First-principles data

Q: What does optPBE-vdW give for LaCuInGa2 [Imm2, orthorhombic] (remark: doubtful: it includes the strain energy of another functional's geometry)?
A: The formation energy is -0.46 eV per atom.

Q: What does r2SCAN meta-GGA give for MgZnC [P4/nmm, tetragonal] (1:1 superlattice)?
A: The hole mass (harmonic mean over directions) is 0.270 m_e and the median energy of the optical transitions is 4.836 eV.

Task: estimate the HISS result for YCd3 [Fm-3m, cubic].
Answer: volume 22.9 Å³ per atom
In experiments on it, the volume is 25.45 Å³/atom (diffraction).

Q: What does MACE-MPA-0 (machine-learned potential) give for AgCuAuI2Br2 [P-4] (2 + 2 superlattice) (remark: doubtful: it relaxed to a cell whose proportions differ from the given one's by over 8%)?
A: The shear modulus (Hill average) is 4.58 GPa, the Young's modulus (Hill average) is 12.01 GPa, the Poisson's ratio (Hill average) is 0.311, the longitudinal speed of sound in a polycrystal is 1.725 km/s, the transverse speed of sound in a polycrystal is 0.903 km/s and the elastic Debye temperature is 93.74 K.

Task: estimate the DFT (PBEsol) result for LaCmBr6 [P-6, hexagonal] (remark: doubtful).
Answer: hole mass (harmonic mean over directions) 1.510 m_e

Task: estimate the HSE06 hybrid DFT result for PbFCl-type LaSeF [P4/nmm].
Answer: formation energy -3.25 eV per atom

Task: estimate the MACE-MPA-0 (machine-learned potential) result for Zr2PtCo3Si2Ge2 [Pmm2, orthorhombic] (1:1 superlattice).
Answer: bulk modulus 178 GPa

Q: What does r2SCAN meta-GGA give for LaCN2Cl [P21/m]?
A: The calculated band gap is 3.73 eV.

Q: What does r2SCAN+D3(BJ) give for a sheet of lutetium oxybromide (LuOBr)?
A: The formation energy is -3.25 eV per atom.

Q: What does DFT (PBEsol) give for Sc2Cu4Al3Ga3 [P6/mmm, hexagonal] (1:1 superlattice)?
A: The volume is 15.3 Å³ per atom.

Task: estimate the r2SCAN meta-GGA result for Ti2Al2N [R-3m, rhombohedral].
Answer: volume 14.4 Å³ per atom

Q: What does SCAN give for YLuNi4Sb2 [P-6m2, hexagonal] (1:1 superlattice)?
A: The density of states within about 0.4 eV of the Fermi level is 0.584 states/eV per atom.

Q: What does PET-OMat-S (machine-learned potential) give for BaSrAu3Al4As [Pmm2] (1 + 1 superlattice)?
A: The volume is 22.4 Å³ per atom.

Task: estimate the DFT (PBEsol) result for VMo2 [P-3m1, trigonal].
Answer: volume 14.5 Å³ per atom

Task: estimate the DFT (PBEsol) result for Hf2ZnN [R-3m, rhombohedral].
Answer: volume 15.1 Å³ per atom

Q: What does SG4 give for B2 PdAl [Pm-3m]?
A: The calculated band gap is 0.00 eV.

Q: What does r2SCAN meta-GGA give for Sr2FeCuO4 [C2/m] (2 + 2 superlattice) (remark: not the ground state)?
A: The formation energy is -2.10 eV per atom.

Q: What does revTPSS give for Sr2InSi [Amm2, orthorhombic]?
A: The formation energy is -0.46 eV per atom.

Q: What does v2-sregTM give for Sc4InGaS2 [P-6m2] (1 + 1 superlattice)?
A: The density of states within about 0.4 eV of the Fermi level is 0.550 states/eV per atom.

Task: estimate the r2SCAN-L result for U2SOTe2 [P-4m2, tetragonal] (1:1 superlattice).
Answer: net magnetic moment 0.67 μB per atom

Task: estimate the DFT-LDA result for ScTiCuAl3 [P-6m2] (2 + 2 superlattice) (remark: doubtful: it includes the strain energy of another functional's geometry).
Answer: formation energy -0.38 eV per atom

Task: estimate the DFT (PBEsol) result for Lu2NAs [R-3m, rhombohedral].
Answer: formation energy -1.50 eV per atom

Q: What does DFT-LDA give for Mo4C3 [R-3m]?
A: The density of states within about 0.4 eV of the Fermi level is 0.562 states/eV per atom.

Q: What does DFT-LDA give for WCo [Pmma]?
A: The calculated band gap is 0.00 eV.

Q: What does optPBE-vdW give for Zr8TeSe2S [Cm, monoclinic] (1:1 superlattice) (remark: doubtful: it includes the strain energy of another functional's geometry)?
A: The formation energy is -0.84 eV per atom.

Q: What does SevenNet-0 (machine-learned potential) give for MnNiN [P21212, orthorhombic] (2:2 superlattice)?
A: The shear modulus (Hill average) is 36.40 GPa, the Young's modulus (Hill average) is 101.5 GPa, the Poisson's ratio (Hill average) is 0.394, the longitudinal speed of sound in a polycrystal is 5.361 km/s, the transverse speed of sound in a polycrystal is 2.243 km/s and the elastic Debye temperature is 353.4 K.

Task: estimate the r2SCAN meta-GGA result for CoCuPtAl2 [Pmm2, orthorhombic] (1:1 superlattice).
Answer: density of states within about 0.4 eV of the Fermi level 0.484 states/eV per atom

Q: What does MS0 give for NaInAs [C2/m] (remark: doubtful: it includes the strain energy of another functional's geometry)?
A: The formation energy is -0.40 eV per atom.

Q: What does DFT (PBEsol) give for LaPdGa2 [Cmcm, orthorhombic]?
A: The formation energy is -0.79 eV per atom.

Q: What does DFT (PBEsol) give for Sr2Pt6BC [P4mm, tetragonal] (2:2 superlattice)?
A: The formation energy is -0.41 eV per atom.

Q: What does DFT (PBEsol) give for MgCN2 [R-3m]?
A: The volume is 10.8 Å³ per atom.

Task: estimate the PET-OMat-S (machine-learned potential) result for HfTaMn2 [P4/mmm].
Answer: formation energy -0.24 eV per atom